SnGeS₂Se₂ (No. 6), ε_[001] = +0.8%, uniaxial; PET-OMAD-S+D3(BJ) (machine-learned potential); volume 20.8 A^3/atom
CdI2-type HfSe₂, -3% (0001) biaxial strain; r2SCAN+rVV10; volume 24.0 A^3/atom
Li₃Zr₂Ir₃B (No. 160); PET-OMAD-S (machine-learned potential); volume 13.7 A^3/atom
Ta2WMo2 (I4mm); PBE; volume 16.6 A^3/atom
HfZr2TiSe8 (I-42m); MACE-MPA-0 (machine-learned potential); volume 24.0 A^3/atom
Ga₃AlAs₄ (No. 8); LDA; volume 22.1 A^3/atom
cuprite Cu₂O; r2SCAN; volume 12.9 A^3/atom [experiment: volume 12.97 Å³/atom (diffraction)]
Fe₂WMoO₈ (No. 3), -1.6% (010) biaxial strain; PBE; volume 11.0 A^3/atom
Sc₃TaO₇ (No. 20), -1% (001) biaxial strain; PBE; volume 11.8 A^3/atom
CaPt₃O₆ (No. 65); vdW-DF; volume 12.7 A^3/atom
rock-salt RbCl (No. 225); PBEsol+D3; volume 35.2 A^3/atom [experiment: volume 35.63 Å³/atom (diffraction)]
Pb₃Ge₂Se₅ (No. 166), at a pressure of 0.5 GPa; PBE; volume 26.8 A^3/atom
HfSi4Ge5 (Cm); PET-OMat-S (machine-learned potential); volume 23.5 A^3/atom
CoNiAl2 (P21), -1% uniaxial strain along [100]; EAM (force field); volume 11.7 A^3/atom
NaBiSe₂ (No. 166); PBEsol; volume 26.4 A^3/atom
ZnCdIn₄O₈ (No. 216); PBE; volume 13.8 A^3/atom
rock-salt ZnO; PBE; volume 10.2 A^3/atom [experiment: ZnO (P63mc): volume 11.80 Å³/atom (diffraction)]
TaNbSi₂ (No. 166), at a pressure of 4 GPa; SevenNet-0 (machine-learned potential); volume 16.3 A^3/atom
HgBr (No. 139); LDA; volume 27.7 A^3/atom [experiment: volume 30.00 Å³/atom (diffraction)]
Rb₂Mg₈YLuSb₈ (No. 12), +1% (001) biaxial strain; PBEsol; volume 29.3 A^3/atom
Ta₂AsP (No. 187); r2SCAN; volume 16.5 A^3/atom
BaMoS₄ (No. 88), ε_[001] = -1%, uniaxial; PET-MAD-S 1.6+D3(BJ) (machine-learned potential); volume 27.7 A^3/atom
KLiTa₂O₆ (No. 25); MACE-MPA-0 (machine-learned potential); volume 13.0 A^3/atom
PbSnO2Se (I4mm), at 9 GPa; PBEsol; volume 15.8 A^3/atom